Simulation summary

Calculations on Ti2Cd3Al (Cmcm) with r²SCAN yield a theoretical band gap of 0.00 eV.
Calculations on Ag8PbMg16CdGa6S32 (P-42m) with r2SCANh yield a theoretical band gap of 1.63 eV.
Calculations on RuTh$_3$Y$_4$Ge$_2$Si$_{10}$ (Pm, No. 6) with r²SCAN yield a theoretical band gap of 0.00 eV.
Calculations on TiB$_2$O$_5$ (Pbcn, No. 60) with HSE yield a theoretical band gap of 4.98 eV.
Calculations on SnNaP (P$\bar{3}$m1, No. 164) with r2SCAN+rVV10 yield a theoretical band gap of 0.87 eV. In experiments on SnNaP (P63mc), the optical gap is 0.95 eV (from a Tauc plot for an indirect gap, at an unstated temperature, by diffuse reflectance).
Calculations on LiCuCdSiSe2S2 (C2) with HSE yield a theoretical band gap of 2.76 eV.
With an optimally tuned hybrid with spin-orbit coupling, we obtain for ScH2Br (R-3m) a theoretical band gap of 1.13 eV.
Calculations on ZnSc3InGa4TiO15 (C2) with r²SCAN yield a theoretical band gap of 3.27 eV.
Calculations on V$_3$In$_2$Na$_3$O$_{12}$ (Ia$\bar{3}$d, No. 230) with HSE yield a theoretical band gap of 4.59 eV.
With HSE, we obtain for Al$_4$SiO$_8$ (C2/m, No. 12) a theoretical band gap of 6.63 eV. Measurements on Al4SiO8 (mullite, Pbam) find a band gap of 7.7 eV (single crystal, 2:1-mullite).
Calculations on AlCu$_2$Si$_2$As$_3$Se$_2$ (Imm2, No. 44) with HSE yield a theoretical band gap of 0.66 eV.
With HSE, we obtain for ordered Hg$_{0.5}$Cd$_{0.5}$Te$_{0.2}$S$_{0.8}$ (P2$_1$, No. 4) a theoretical band gap of 0.98 eV.